Simulation summary

Stillinger-Weber (force field) predicts that Zn2CdHgS4 (space group P-42m, #111) has a bulk modulus of 76 GPa.

optB88-vdW gives a two-dimensional structure of InGaS2 (remark: doubtful) an ionization potential of 6.77 eV.

r²SCAN gives Sn2Si (space group Imma, #74) a volume per atom of 29.6 Å3/atom.

GGA-PBEsol predicts that NbMo (space group P2/m, #10) has a volume per atom of 16.3 Å3/atom.

PET-MAD-S 1.6 (machine-learned potential) gives WS3 (space group Pm-3m, #221) a Voigt–Reuss–Hill shear modulus of 32.47 GPa, an E_Hill of 89.37 GPa, an elastic modulus C11 of 242.1 GPa, an elastic modulus C12 of 59.34 GPa, an elastic modulus C44 of 13.40 GPa and a Poisson's ratio (Voigt–Reuss–Hill average) of 0.376.

GGA-PBE predicts that Si6GeSn5 (space group P3m1, #156) (-3% biaxial strain in the (0001) plane, other dimensions held) has an average distance from each atom to its closest neighbor of 2.463 Å, a shortest bond length from Sn to its first coordination sphere of 2.546 Å and a longest Sn bond length in the first coordination shell of 2.826 Å.

GGA-PBEsol gives NaAgO (space group F-43m, #216) a volume per atom of 14.6 Å3/atom. Experimentally, NaAgO (I-4m2) has a volume of 17.37 Å³/atom (diffraction).

r²SCAN gives MnFeCo2Pt2Ni2 (space group P4/mmm, #123) (+2.4% biaxial strain in the (001) plane, other dimensions held) a calculated Eg of 0.00 eV.

GGA-PBEsol gives Hf2NbN3 (space group I4/mmm, #139) an electronic density of states near the Fermi level (within about 0.2 eV) of 0.348 states/eV per atom.

SevenNet-0 (machine-learned potential) gives CsKNO8I (space group I-4m2, #119) a formation energy of -0.54 eV atom⁻¹.

GGA-PBEsol gives Zr3Si3N8 (space group R-3m) (+1.5% uniaxial strain along [11-20]) a calculated lowest direct bandgap of 1.425 eV.

r²SCAN predicts that HfSiC2 (space group P3m1, #156) (on the lattice of GeSiC2) has an electronic density of states near the Fermi level (within about 0.4 eV) of 0.341 states/eV per atom.

r²SCAN gives Ca3CdO4 (space group Cmmm) a volume per atom of 13.7 Å3/atom.

r²SCAN+rVV10 predicts that HfZrO4 (space group Cmmm, #65) (remark: doubtful: it includes the strain energy of another functional's geometry) has a total energy with respect to the Pmmn structure of 29.37 meV per atom.

SCAN predicts that AgAlO2 (space group R3m, #160) (at 4.5 GPa) has a me* of 0.36 m₀.

GGA-PBEsol predicts that Sr2NbTiO6 (space group P4/mmm, #123) has an electronic density of states near the Fermi level (within about 0.2 eV) of 0.197 states/eV per atom.

LDA gives Co3Pd (space group P-6m2, #187) an electronic density of states near the Fermi level (within about 0.2 eV) of 1.026 states/eV per atom, a ⟨vF⟩ of 2.961 10⁵ m/s, a spin polarization near the Fermi level of -64.37 % and a highest spin magnetic moment among all atomic sites of 1.661 μ_B.

GGA-PBE predicts that PtIr3GeSi3 (space group Pm, #6) has an electronic density of states near the Fermi level (within about 0.2 eV) of 0.252 states/eV per atom.

SevenNet-l3i5 (machine-learned potential) gives SnSi3O8 (space group Immm, #71) a formation energy of -2.24 eV atom⁻¹.

LDA predicts that BAs (space group P63/mmc, #194) (+1.5% uniaxial strain along [11-20]) has a volume per atom of 17.9 Å3/atom. When unstrained BAs (F-43m) is measured, the volume is 13.63 Å³/atom (diffraction).

GGA-PBEsol predicts that CoB (space group Pnma, #62) (+2% uniaxial strain along [100]) has a length of lattice vector a of 5.179 Å, a cell parameter along the b axis of 3.028 Å, a c lattice constant of 3.863 Å, a volumetric mass density of 7.647 g/cm³, an average distance from each atom to its closest neighbor of 1.951 Å and a shortest bond length from Co to its first coordination sphere of 2.071 Å. In the lab, CoB (Pnma) shows a = 5.247, b = 3.045, c = 3.954 Å (Guinier powder XRD, on the paper's own axes). In the lab, unstrained CoB (Pnma) shows a density of 7.25 g/cm³ (single crystal, 291 K, specific gravity).

MACE-MPA-0 (machine-learned potential) gives TiZr2SiO8 (space group Cmm2, #35) a formation energy of -3.14 eV atom⁻¹.

GGA-PBEsol predicts that Sn2Si3C5 (space group R3m, #160) has a calculated Eg of 0.62 eV.

GGA-PBE predicts that Hf2TiVO8 (space group Pm, #6) has a highest spin magnetic moment among all atomic sites of 0.940 μ_B.

GGA-PBE predicts that CaCdF4 (space group R-3m, #166) (+2.25% biaxial strain in the (10-10) plane, other dimensions held) has an energy relative to the unstrained structure of 6.666 meV per atom and a ⟨σ∥⟩ (tension positive) of 3.843 GPa.

PBE+U gives Pb2CuTeO6 (space group I4/m, #87) (+2% biaxial strain in the (001) plane) (remark: doubtful) a directionally averaged hole effective mass (harmonic mean) of 0.801 m₀.

PET-OMAD-S+D3(BJ) (machine-learned potential) gives wurtzite GaSb (space group P63mc, #186) (+0.5% biaxial strain in the (0001) plane) a volume per atom of 27.7 Å3/atom.

HSE predicts that T2-MgAl2C2 has a calculated Eg of 2.52 eV.

GGA-PBEsol predicts that HfMoTi2O8 (space group P422) (remark: doubtful: it includes the strain energy of another functional's geometry) has a formation energy of -2.79 eV atom⁻¹.

AM05+U gives NiO (space group R-3m, #166) (+1.5% biaxial strain in the (0001) plane) a highest spin magnetic moment among all atomic sites of 1.673 μ_B. When unstrained NiO (rhombohedral, R-3m) is measured, the ordered moment is 2 μB (for Ni, neutron diffraction).

GGA-PBEsol predicts that SnGeSi2O8 (space group Immm, #71) (at 6 GPa) has a volume per atom of 9.1 Å3/atom.

RPBE gives a sheet of CdO a work function of 4.56 eV.